Simulation summary

Bi4Se4IBr3 (space group Cm) | r2SCAN+D3(BJ) | atomic volume: 33.2 A^3/atom
Ta<sub>3</sub>Be<sub>2</sub> (space group P4/mbm) | PET-OMAD-S (machine-learned potential) | atomic volume: 13.8 A^3/atom
α-SnS (space group Pnma) | PET-OMat-S (machine-learned potential) | atomic volume: 25.7 A^3/atom; vs experiment: volume 24.31 Å³/atom (diffraction)
NiO (space group R-3m), -0.75% axial strain in the [11-20] direction | HSE | atomic volume: 9.1 A^3/atom; vs experiment: unstrained NiO (Fm-3m): volume 9.12 Å³/atom (diffraction)
BaCuGe (space group P-6m2) | mBEEF | atomic volume: 26.1 A^3/atom
As<sub>4</sub>Se<sub>5</sub> (space group P2<sub>1</sub>/m), under 1.5 GPa pressure | r2SCAN+D3(BJ) | atomic volume: 25.8 A^3/atom
Nb<sub>3</sub>Se<sub>2</sub>Te<sub>4</sub> (space group P3m1) | LDA | atomic volume: 24.1 A^3/atom
RuPt5 (space group C2/m) | PET-MAD-S 1.6 (machine-learned potential) | atomic volume: 15.0 A^3/atom
Ba<sub>2</sub>GeO<sub>4</sub> (space group I4/mmm) | HSE | atomic volume: 14.8 A^3/atom
Zr2ZnGa5 (space group Cmmm) | HSE | atomic volume: 17.3 A^3/atom
LuBiO3 (space group R-3), at 6 GPa | PET-OMAD-S (machine-learned potential) | atomic volume: 13.7 A^3/atom
SrAg<sub>5</sub> (space group F-43m) | r²SCAN | atomic volume: 20.9 A^3/atom; vs experiment: SrAg5 (P6/mmm): volume 21.47 Å³/atom (diffraction)
ZnAsS<sub>3</sub> (space group C2/m), (001) biaxial strain, ε = +1.5% | PET-MAD-S 1.6+D3(BJ) (machine-learned potential) | atomic volume: 21.1 A^3/atom
LiI (space group P-3m1), -0.5% axial strain in the [1-100] direction | rev-vdW-DF2 | atomic volume: 32.6 A^3/atom; vs experiment: unstrained LiI (Fm-3m): volume 27.00 Å³/atom (diffraction)
H4NF (space group P63mc) | r²SCAN | atomic volume: 10.0 A^3/atom; vs experiment: volume 10.17 Å³/atom (diffraction)
AlGa<sub>2</sub> (space group Fd-3m) | r2SCAN+D3(BJ) | atomic volume: 17.7 A^3/atom